Computed values

Calculations on Ruddlesden-Popper Sr$_{2}$TiO$_{4}$ with revPBE (remark: of the electrons alone, at long wavelengths) yield an index of refraction of 2.22 and a Δn of 0.0719. Calculations on CrB-type NbB (Cmcm) with DFT (LDA) yield a unit-cell parameter a of 3.259 Å, a b-axis length of 8.644 Å and a cell length c of 3.132 Å. Experimentally, it has a = 3.296, b = 8.722, c = 3.165 Å (polycrystal, 295 K, powder X-ray diffraction, on the paper's own axes). With hybrid DFT (HSE06), we obtain for tetragonal Pt$_{2}$Si an atomic volume of 15.3 Å³/atom. In the lab, it shows a volume of 15.49 Å³/atom (diffraction). With SCAN, we obtain for NaCl-type CsF a K$_{0}$ of 28 GPa. Measurements on it find a bulk modulus of 25 GPa. Calculations on triclinic CuWO$_{4}$ (P$\bar{1}$) with r2SCAN0 (remark: in its own antiferromagnetic order) yield a magnetic moment per atom of 0.00 μB per atom. Calculations on hexagonal Na3Sb (P63/mmc) with hybrid DFT (HSE06) yield a calculated VBM–CBM gap of 0.98 eV. In experiments on it, the band gap is 1.1 eV (hexagonal, n-type photocathode). With revPBE, we obtain for C15 ZrZn$_{2}$ (Fd$\bar{3}$m) a unit-cell parameter a of 7.453 Å. In experiments on it, a = 7.396 Å (C15 Cu2Mg type). Calculations on CsCl-type CsBr (Pm-3m) with optB86b-vdW yield a longitudinal velocity of sound of 2.61 km s⁻¹, a transverse elastic wave velocity of 1.53 km s⁻¹ and a T$_{D}$ of 149 K. In experiments on CsBr (Pm-3m), the longitudinal speed of sound is 2.464 km/s (CsCl structure, polycrystal, derived from elastic constants and density, VRH average), the transverse speed of sound is 1.408 km/s (CsCl type, single crystal, 298 K, Hill average of single-crystal constants, ultrasonic pulse) and the Debye temperature is 145 K (single crystal, calorimetric, specific heat at 1.7-20 K).